Calculated properties

- BaIrIn2 (#63): r2SCAN meta-GGA volume 26 Å³ per atom; vs expt.: volume 25.71 Å³/atom (diffraction)